Computed values

When HfZrSe2Te2 (#8) ((100) in-plane biaxial strain of +3%) is calculated with optB86b-vdW (remark: doubtful: the gap is so narrow that the bands may be crossed or inverted), the calculated smallest direct gap is 0.117 eV.

When C3BrN (#11) is calculated with DD-r2SCANH, the calculated smallest direct gap is 6.406 eV.

In the lab, LuVO4 (I41/amd) shows a band gap of 3.79 eV (normal-incidence reflectance maximum). We ran PBEsol on scheelite-type LuVO4 (I41/a) and found that its calculated smallest direct gap is 2.546 eV.

We ran HSE06 on ordered Al0.25Ga0.75O (#5) and found that its calculated smallest direct gap is 3.454 eV.

When B3As2Bi (#156) is calculated with LDA, the calculated smallest direct gap is 0.914 eV.

We ran PBEsol on ordered MgS0.2Se0.8 (#139) ((001) in-plane biaxial strain of +1.5%) and found that its calculated smallest direct gap is 1.942 eV.

We ran HSE06 on Ti3Si4C7 (#160) ((10-10) in-plane biaxial strain of +2%) and found that its calculated smallest direct gap is 1.941 eV, its energy relative to the unstrained cell is 12.28 meV/atom and its mean in-plane stress, positive in tension is 8.415 GPa.

In the lab, unstrained PbO (P4/nmm) shows a smallest direct gap of 2.84 eV (300 K, optical absorption). We ran CAM-B3LYP on alpha-PbO (P4/nmm) (+1.6% uniaxial strain along [100], other dimensions held) and found that its calculated smallest direct gap is 5.904 eV.

Experiment gives unstrained ZnTiO3 (R-3) a band gap of 3.06 eV. When ZnTiO3 (zinc titanium oxide) (#2) ((001) in-plane biaxial strain of -1%) is calculated with LDA, the calculated smallest direct gap is 3.109 eV.

When CS2 (#167) (P = 8 GPa) is calculated with B3PW91, the calculated smallest direct gap is 3.077 eV.

When Bi2O2Se (#139) (-0.5% uniaxial deformation along [100]) is calculated with DD-RSH-CAM, the calculated smallest direct gap is 2.079 eV.

When InAlWO6 (indium aluminum tungsten oxide) (#163) is calculated with LC-ωPBE (remark: doubtful: the run may have ended in a false, metastable or unconverged electronic or spin state), the calculated smallest direct gap is 10.06 eV.